First-principles data

According to GGA-PBEsol, AlAu2 in Fm-3m has a single-crystal elastic constant C44 of 23.30 GPa, a Poisson's ratio ν_H in the Hill approximation of 0.433, an aggregate compressional wave velocity V_P of 3.370 km s⁻¹, a v_t (polycrystal) of 1.160 km s⁻¹ and a Θ_D (elastic) of 149.7 K.
At the PET-OMat-S+D3(BJ) (machine-learned potential) level, Br5ILi2Te in Cm (uniaxial strain ε = -2% along [100]) shows a volume per atom of 28.2 Å³/atom.
According to TM, BaSe4Tl2 in Cccm has a m_h* (harmonic average over directions) of 0.942 mₑ.
According to HISS, silver hexafluoroantimonate(V) (AgSbF6) in R-3 (at a pressure of 12 GPa) has a calculated band gap of 4.93 eV.
At the MACE-MPA-0 (machine-learned potential) level, O8SiSn6 in F-43m (at a pressure of 7.5 GPa) shows a volume per atom of 15.9 Å³/atom. As measured, O8SiSn6 (P63mc) at ambient pressure has a volume of 18.77 Å³/atom (diffraction).
According to HSE06 hybrid DFT, CN3TaTi3 in P4/mmm has a DOS near E_F (about ±0.2 eV) of 0.275 states/eV per atom.
According to MACE-MPA-0 (machine-learned potential), manganese disilicide (MnSi2) in Fm-3m has a lowest q = 0 optical phonon frequency ν_opt (minus sign if imaginary) of 164.5 cm⁻¹.
At the TPSS level, AgPtCu4 in F-43m shows an enthalpy of formation of 0.01 eV atom⁻¹.